Task: estimate the revPBE+D3 result for SrFe2As2 in I4/mmm, no. 139.
Answer: lattice parameter a 3.880 Å and length of lattice vector c 11.800 Å
In experiments on it, a = 3.928, c = 12.392 Å (tetragonal ThCr2Si2-type (122), powder X-ray diffraction).